Q: What does DFT-HSE06 give for SbBr2F (Cm)?
A: The theoretical smallest direct gap is 3.73 eV.

Task: estimate the r2SCAN+rVV10 result for Ca₂Hg (Pnma, no. 62).
Answer: width of the transparency window above the lowest plasmon 0.00 eV, width of the spectral range with hyperbolic behavior 0.00 eV, C* value in CIELAB colour space 1, L* value 85, a* -1 and CIELAB b* 0.00

Q: What does r2SCAN+rVV10 give for Se₆Br₂ (C2, no. 5)?
A: The total magnetic moment per atom is 0.0 μB per atom.

Q: What does DFT-r2SCAN give for MgAuAl (Pnma, no. 62)?
A: The solar-weighted absorptance of a planar surface is 28 %, the plasmonic figure of merit −ε′/ε″ at 300 nm is 1.21, the R(300 nm) is 67 % and the visible light transmittance of a film 10 nm thick is 27 %.

Q: What does DFT-HSE06 give for Nb2Pt3Se8 (Pbam)?
A: The theoretical band gap is 1.0 eV.

Task: estimate the DFT-HSE06 result for CsWF₇ (R3, no. 146).
Answer: theoretical band gap 6.4 eV

Q: What does DFT-HSE06 give for Zn2(Se2O4)(SeO3) (Cm)?
A: The theoretical band gap is 3.7 eV.

Task: estimate the DFT-r2SCAN result for Hf₂B₃Cl (P-3m1, no. 164).
Answer: formation energy per atom -1.2 eV/atom

Task: estimate the r2SCAN+rVV10 result for OsPb₂H₆ (Fm-3m, no. 225).
Answer: total magnetic moment per atom 0.0 μB per atom

Q: What does r2SCAN+rVV10 give for Na₈PdBi₇Sb₂ (Pm, no. 6)?
A: The crystallographic density Dx is 6.88 g/cm³, the atomization energy per atom is 2.43 eV/atom and the density of states at the Fermi level is 0.31 per eV per atom.

Measurements on Cs2NaLuCl6 (Fm-3m) find a formation enthalpy of -2390 kJ/mol (ideal cryolite (elpasolite), cubic, single crystal, 298 K, solution calorimetry with thermochemical cycle).
Task: estimate the DFT-r2SCAN result for elpasolite Cs₂NaLuCl₆.
Answer: formation energy per atom -2.5 eV/atom

Q: What does DFT-HSE06 give for LiGaN (P-3m1, no. 164)?
A: The formation energy per atom is -0.5 eV/atom.